First-principles data

| Crystal | Symmetry | System | Theory | Remark | Result | experimental value |
|---|---|---|---|---|---|---|
| SrSi | Cmcm | - | r2SCAN | - | D(E) averaged from about 0.2 eV below to about 0.2 eV above EF 0.295 states/eV per atom; directionally averaged bare plasma frequency 2.268 eV; orientationally averaged ρλ figure of merit 45.81 10⁻¹⁶ Ω m² | - |
| anti-NiAs-type NbN | - | - | PBEsol | - | D(E) averaged from about 0.2 eV below to about 0.2 eV above EF 0.200 states/eV per atom; avg. Fermi velocity vF 4.770 10⁵ m/s; directionally averaged bare plasma frequency 3.476 eV; intraband plasma frequency ωp (E ∥ ab) 3.245 eV; intraband plasma energy for polarisation parallel to the c axis 3.898 eV; orientationally averaged ρλ figure of merit 20.73 10⁻¹⁶ Ω m² | NbN (Fm-3m): plasma energy = 9.15 eV (film, Drude-Lorentz fit to a published dielectric function) |
| AlB2-type YB2 | P6/mmm | at 6 GPa | r2SCAN | - | D(E) averaged from about 0.2 eV below to about 0.2 eV above EF 0.283 states/eV per atom; avg. Fermi velocity vF 6.529 10⁵ m/s; directionally averaged bare plasma frequency 5.300 eV; intraband plasma frequency ωp (E ∥ ab) 5.518 eV; intraband plasma energy for polarisation parallel to the c axis 4.837 eV; orientationally averaged ρλ figure of merit 11.88 10⁻¹⁶ Ω m² | - |
| W | Im-3m | - | PBEsol | - | D(E) averaged from about 0.2 eV below to about 0.2 eV above EF 0.450 states/eV per atom; avg. Fermi velocity vF 8.220 10⁵ m/s; Hill-averaged shear modulus GH 157.2 GPa; E_VRH 406.6 GPa; stiffness matrix element C11 547.5 GPa; stiffness matrix element C12 216.8 GPa | shear modulus = 152 GPa (single crystal, same in all directions), Young's modulus = 410 GPa (wire), C11 = 502 GPa (single crystal, 298 K), C12 = 204.5 GPa (single crystal, 298 K) |
| RhCuAl2 | P3m1 | on the lattice of AgCuAl2 | r2SCAN | doubtful | D(E) averaged from about 0.2 eV below to about 0.2 eV above EF 0.495 states/eV per atom | - |
| Hf2Si | I4/mcm, tetragonal | - | LDA+SOC | - | D(E) averaged from about 0.2 eV below to about 0.2 eV above EF 0.424 states/eV per atom | - |
| NbTaC2 | P4/nmm, tetragonal | - | revPBE | - | D(E) averaged from about 0.2 eV below to about 0.2 eV above EF 0.341 states/eV per atom | - |
| W3Ni | Pm-3m, cubic | - | r2SCAN | - | D(E) averaged from about 0.2 eV below to about 0.2 eV above EF 0.722 states/eV per atom; avg. Fermi velocity vF 5.504 10⁵ m/s; Hill-averaged shear modulus GH 82.43 GPa; E_VRH 225.8 GPa; stiffness matrix element C11 328.9 GPa; stiffness matrix element C12 268.6 GPa | - |
| antifluorite Mg2Sn | Fm-3m, cubic | biaxial ε∥ = +3%, (001) plane | PBEsol | - | D(E) averaged from about 0.2 eV below to about 0.2 eV above EF 0.108 states/eV per atom; strain energy 10.99 meV/atom; direction-averaged in-plane stress σip (positive for tension) 2.169 GPa | - |
| NbC | P-6m2, hexagonal | at the lattice parameters of WC | PBE | - | D(E) averaged from about 0.2 eV below to about 0.2 eV above EF 0.698 states/eV per atom; avg. Fermi velocity vF 4.206 10⁵ m/s; directionally averaged bare plasma frequency 5.913 eV; intraband plasma frequency ωp (E ∥ ab) 5.911 eV; intraband plasma energy for polarisation parallel to the c axis 5.917 eV; orientationally averaged ρλ figure of merit 6.690 10⁻¹⁶ Ω m² | - |
| B2 NiAl | Pm-3m, cubic | - | PBEsol | - | D(E) averaged from about 0.2 eV below to about 0.2 eV above EF 0.409 states/eV per atom; avg. Fermi velocity vF 7.424 10⁵ m/s; Hill-averaged shear modulus GH 78.11 GPa; E_VRH 203.8 GPa; stiffness matrix element C11 222.6 GPa; stiffness matrix element C12 149.4 GPa | shear modulus = 71.5 GPa (polycrystal, 295 K), Young's modulus = 195 GPa (single crystal, scanning acoustic microscopy and depth-sensing indentation), C11 = 204.6 GPa (single crystal), C12 = 143.2 GPa (single crystal) |
| Ti2Cd | I4/mmm | -0.8% biaxial strain in the (001) plane | vdW-DF-C09 | - | D(E) averaged from about 0.2 eV below to about 0.2 eV above EF 0.610 states/eV per atom; avg. Fermi velocity vF 2.980 10⁵ m/s; strain energy 1.119 meV/atom; direction-averaged in-plane stress σip (positive for tension) -1.445 GPa | - |
| ReB2 | R-3m, rhombohedral | - | rev-vdW-DF2 | - | D(E) averaged from about 0.2 eV below to about 0.2 eV above EF 0.276 states/eV per atom | - |
| TiRu3Al2 | P-3m1 | - | r2SCAN | - | D(E) averaged from about 0.2 eV below to about 0.2 eV above EF 0.548 states/eV per atom; directionally averaged bare plasma frequency 4.682 eV; intraband plasma frequency ωp (E ∥ ab) 4.870 eV; intraband plasma energy for polarisation parallel to the c axis 4.279 eV; orientationally averaged ρλ figure of merit 10.85 10⁻¹⁶ Ω m²; basal-plane ρλ 10.36 10⁻¹⁶ Ω m² | - |
| NbRuGe2 | I-4m2, tetragonal | - | r²SCAN+rVV10 | - | D(E) averaged from about 0.2 eV below to about 0.2 eV above EF 0.728 states/eV per atom; avg. Fermi velocity vF 4.214 10⁵ m/s | - |
| cubic Laves phase HfZn2 | - | ε_biax = +1.6% in the (001) plane, all other strains zero | PBE | - | D(E) averaged from about 0.2 eV below to about 0.2 eV above EF 1.132 states/eV per atom | - |